KCeAgS3 [Cmcm] was studied in r2SCAN+rVV10, where its shear modulus μ equals 20.7 GPa, its modulus of elasticity equals 51.8 GPa, its ν equals 0.25, its crystal density equals 4.29 g/cm³, its inverse volume compressibility equals 31.9 GPa and its universal anisotropy index A^U equals 1.9.
Na₂Mn₃O₇ [P1̄] was studied in r2SCAN+U, where its shear modulus μ equals 33.6 GPa, its modulus of elasticity equals 89.9 GPa, its ν equals 0.34, its crystal density equals 3.91 g/cm³, its inverse volume compressibility equals 82.4 GPa and its universal anisotropy index A^U equals 21.
Sc₂Mg₂Ni [I4/mmm] was studied in r2SCAN, where its shear modulus μ equals 32.5 GPa, its modulus of elasticity equals 82.7 GPa, its ν equals 0.27, its crystal density equals 3.26 g/cm³, its inverse volume compressibility equals 57.7 GPa and its universal anisotropy index A^U equals 1.8.
LaIrGa₅ [P4/mmm] was studied in r2SCAN, where its shear modulus μ equals 55.6 GPa, its modulus of elasticity equals 139 GPa, its ν equals 0.25, its crystal density equals 8.27 g/cm³, its inverse volume compressibility equals 91.9 GPa and its universal anisotropy index A^U equals 0.13.
Within r2SCAN+U, CoPt₂O₆ [P3̄1m] is found to have a shear modulus μ of 71.1 GPa, a modulus of elasticity of 186 GPa, a ν of 0.31, a crystal density of 9.38 g/cm³, an inverse volume compressibility of 151 GPa and a universal anisotropy index A^U of 1.0.
Within r2SCAN, LaY2Al6 [P6/mmm] is found to have a shear modulus μ of 56.8 GPa, a modulus of elasticity of 135 GPa, a ν of 0.19, a crystal density of 3.99 g/cm³, an inverse volume compressibility of 66.2 GPa and a universal anisotropy index A^U of 1.3.
Within r2SCAN, LaSc₂Mg [P4mm] is found to have a shear modulus μ of 24.3 GPa, a modulus of elasticity of 61.4 GPa, a ν of 0.26, a crystal density of 3.79 g/cm³, an inverse volume compressibility of 42.8 GPa and a universal anisotropy index A^U of 2.0.
Ta2V3P2 [C2/m] was studied in r2SCAN, where its shear modulus μ equals 98.5 GPa, its modulus of elasticity equals 258 GPa, its ν equals 0.31, its crystal density equals 9.80 g/cm³, its inverse volume compressibility equals 228 GPa and its universal anisotropy index A^U equals 1.1.
Within r2SCAN, V₂FeB₂ [P4/mbm] is found to have a shear modulus μ of 202 GPa, a modulus of elasticity of 482 GPa, a ν of 0.19, a crystal density of 6.35 g/cm³, an inverse volume compressibility of 262 GPa and a universal anisotropy index A^U of 0.35.
Y₂NbIr₃ [P6₃/mmc] was studied in r2SCAN, where its shear modulus μ equals 66.6 GPa, its modulus of elasticity equals 178 GPa, its ν equals 0.34, its crystal density equals 12.5 g/cm³, its inverse volume compressibility equals 184 GPa and its universal anisotropy index A^U equals 1.0.
Zr₅VSb₂ [I4/mcm] was studied in r2SCAN, where its shear modulus μ equals 52.3 GPa, its modulus of elasticity equals 135 GPa, its ν equals 0.29, its crystal density equals 7.16 g/cm³, its inverse volume compressibility equals 104 GPa and its universal anisotropy index A^U equals 0.98.
sodium tellurate(VI) (Na₂TeO₄) [Pbcn] was studied in r2SCAN, where its shear modulus μ equals 34.9 GPa, its modulus of elasticity equals 90.2 GPa, its ν equals 0.29, its crystal density equals 4.34 g/cm³, its inverse volume compressibility equals 69.8 GPa and its universal anisotropy index A^U equals 1.1. When it is measured, the density is 4.28 g/cm³ (orthorhombic, measured density).
Within r2SCAN, Sc₄PtAg₃ [P4/mmm] is found to have a shear modulus μ of 36.4 GPa, a modulus of elasticity of 97.5 GPa, a ν of 0.34, a crystal density of 7.50 g/cm³, an inverse volume compressibility of 100 GPa and a universal anisotropy index A^U of 0.49.
Zr2TiNi3PdAs4 [Pm] was studied in r2SCAN, where its shear modulus μ equals 69.6 GPa, its modulus of elasticity equals 180 GPa, its ν equals 0.29, its crystal density equals 7.66 g/cm³, its inverse volume compressibility equals 142 GPa and its universal anisotropy index A^U equals 0.11.
Within r2SCAN, Ca₂MgIn [Cmcm] is found to have a shear modulus μ of 22.9 GPa, a modulus of elasticity of 55.7 GPa, a ν of 0.22, a crystal density of 3.03 g/cm³, an inverse volume compressibility of 32.8 GPa and a universal anisotropy index A^U of 0.65.
LaFe₂B₆ [Immm] was studied in r2SCAN, where its shear modulus μ equals 173 GPa, its modulus of elasticity equals 400 GPa, its ν equals 0.16, its crystal density equals 6.17 g/cm³, its inverse volume compressibility equals 191 GPa and its universal anisotropy index A^U equals 0.22.
SrNbO3 [P4/mbm] was studied in r2SCAN, where its shear modulus μ equals 89.3 GPa, its modulus of elasticity equals 230 GPa, its ν equals 0.29, its crystal density equals 5.80 g/cm³, its inverse volume compressibility equals 177 GPa and its universal anisotropy index A^U equals 0.41.
Within r2SCAN, HfNi₉Ge₂ [P4/mmm] is found to have a shear modulus μ of 91.5 GPa, a modulus of elasticity of 239 GPa, a ν of 0.31, a crystal density of 10.2 g/cm³, an inverse volume compressibility of 208 GPa and a universal anisotropy index A^U of 0.55.
Within r2SCAN, AgIn₄SnS₈ [R3m] is found to have a shear modulus μ of 19.3 GPa, a modulus of elasticity of 52.9 GPa, a ν of 0.37, a crystal density of 4.78 g/cm³, an inverse volume compressibility of 68.1 GPa and a universal anisotropy index A^U of 1.5.
BaCoOS [Cmcm] was studied in r2SCAN, where its shear modulus μ equals 37.6 GPa, its modulus of elasticity equals 95.2 GPa, its ν equals 0.27, its crystal density equals 5.29 g/cm³, its inverse volume compressibility equals 67.6 GPa and its universal anisotropy index A^U equals 0.80.
Sr₂AuGa₃Sn₄ [P4̄m2] was studied in r2SCAN, where its shear modulus μ equals 14.5 GPa, its modulus of elasticity equals 39.9 GPa, its ν equals 0.37, its crystal density equals 6.75 g/cm³, its inverse volume compressibility equals 52.1 GPa and its universal anisotropy index A^U equals 1.3.
Within r2SCAN, Ba₂Fe₂OSe₂F₂ [I4/mmm] is found to have a shear modulus μ of 36.2 GPa, a modulus of elasticity of 92.4 GPa, a ν of 0.28, a crystal density of 5.78 g/cm³, an inverse volume compressibility of 66.7 GPa and a universal anisotropy index A^U of 0.42.
Within r2SCAN, NbWCrMn [F-43m] is found to have a shear modulus μ of 121 GPa, a modulus of elasticity of 315 GPa, a ν of 0.30, a crystal density of 11.5 g/cm³, an inverse volume compressibility of 264 GPa and a universal anisotropy index A^U of 0.58.
GaVF6 [R-3] was studied in r2SCAN+U, where its shear modulus μ equals 43.3 GPa, its modulus of elasticity equals 93.3 GPa, its ν equals 0.08, its crystal density equals 4.05 g/cm³, its inverse volume compressibility equals 30.7 GPa and its universal anisotropy index A^U equals 3.1.
EuAl₂Ge [Pnma] was studied in r2SCAN, where its shear modulus μ equals 47.4 GPa, its modulus of elasticity equals 113 GPa, its ν equals 0.19, its crystal density equals 5.36 g/cm³, its inverse volume compressibility equals 59.7 GPa and its universal anisotropy index A^U equals 0.23.
Within r2SCAN, Zr4CN [Imma] is found to have a shear modulus μ of 53.8 GPa, a modulus of elasticity of 143 GPa, a ν of 0.33, a crystal density of 6.43 g/cm³, an inverse volume compressibility of 139 GPa and a universal anisotropy index A^U of 3.5.
Ca₃Ge [Cmcm] was studied in r2SCAN, where its shear modulus μ equals 18.3 GPa, its modulus of elasticity equals 45.2 GPa, its ν equals 0.23, its crystal density equals 2.43 g/cm³, its inverse volume compressibility equals 27.2 GPa and its universal anisotropy index A^U equals 0.57.
TiPd₅In₂ [I4/mmm] was studied in r2SCAN, where its shear modulus μ equals 59.1 GPa, its modulus of elasticity equals 158 GPa, its ν equals 0.33, its crystal density equals 10.5 g/cm³, its inverse volume compressibility equals 158 GPa and its universal anisotropy index A^U equals 0.83.
SrMg₃₀FeO₃₂ [P4/mmm] was studied in r2SCAN+U, where its shear modulus μ equals 123 GPa, its modulus of elasticity equals 295 GPa, its ν equals 0.20, its crystal density equals 3.74 g/cm³, its inverse volume compressibility equals 162 GPa and its universal anisotropy index A^U equals 0.13.
zirconium digermanide (ZrGe₂) [Cmcm] was studied in r2SCAN, where its shear modulus μ equals 78.7 GPa, its modulus of elasticity equals 193 GPa, its ν equals 0.23, its crystal density equals 7.17 g/cm³, its inverse volume compressibility equals 116 GPa and its universal anisotropy index A^U equals 0.20.
Within r2SCAN, trizirconium tetranitride (Zr₃N₄) [R3̄m] is found to have a shear modulus μ of 77.3 GPa, a modulus of elasticity of 207 GPa, a ν of 0.34, a crystal density of 6.35 g/cm³, an inverse volume compressibility of 208 GPa and a universal anisotropy index A^U of 5.0. When Zr3N4 (I-43d) is measured, the bulk modulus is 213 GPa (equation of state). When Zr3N4 (Pnma) is measured, the Young's modulus is 171.5 GPa (film, mean of five paired hardness and modulus readings). When Zr3N4 (cubic (c-Zr3N4), I-43d) is measured, the density is 7.15 g/cm³.
Within r2SCAN+U, SrCaCrF7 [Pnma] is found to have a shear modulus μ of 27.8 GPa, a modulus of elasticity of 73.4 GPa, a ν of 0.32, a crystal density of 3.64 g/cm³, an inverse volume compressibility of 68.1 GPa and a universal anisotropy index A^U of 1.7.